{"formula": "PtScAs", "sg": "F-43m, No. 216", "xc": "r2SCAN", "mean atomic volume [A^3/atom]": 19.2}
{"formula": "MoLiO2", "sg": "Fd-3m, No. 227", "xc": "r2SCAN+U", "mean atomic volume [A^3/atom]": 10.2}
{"formula": "TiPb3O4", "sg": "Cm, No. 8", "xc": "r2SCAN+U+rVV10", "mean atomic volume [A^3/atom]": 17.2}
{"formula": "spinel Fe2CoO4", "xc": "r2SCAN+U", "mean atomic volume [A^3/atom]": 10.8}
{"formula": "Ba2La2NbAs5", "sg": "P21/m", "xc": "r2SCAN", "mean atomic volume [A^3/atom]": 32.5}
{"formula": "WTiZrO7", "sg": "P21/c, No. 14", "xc": "r2SCAN+rVV10", "mean atomic volume [A^3/atom]": 11.5}
{"formula": "Al2Si2O5(OH)4", "sg": "Cc", "experimental value": "volume = 9.67 Å³/atom (12 K, diffraction)", "xc": "r2SCAN+rVV10", "mean atomic volume [A^3/atom]": 9.5}
{"formula": "ScLa2N3", "sg": "P21/m, No. 11", "xc": "r2SCAN", "mean atomic volume [A^3/atom]": 16.3}
{"formula": "SrYPd2Bi3", "sg": "P4/nmm", "xc": "r2SCAN", "mean atomic volume [A^3/atom]": 27.0}
{"formula": "ScHf3N5", "sg": "Cm", "case": "no spin", "xc": "r2SCAN", "mean atomic volume [A^3/atom]": 12.8}
{"formula": "VCaO3F", "sg": "C2/m, No. 12", "xc": "r2SCAN", "mean atomic volume [A^3/atom]": 14.1}
{"formula": "CrY", "sg": "P4/nmm, No. 129", "xc": "r2SCAN", "mean atomic volume [A^3/atom]": 24.1}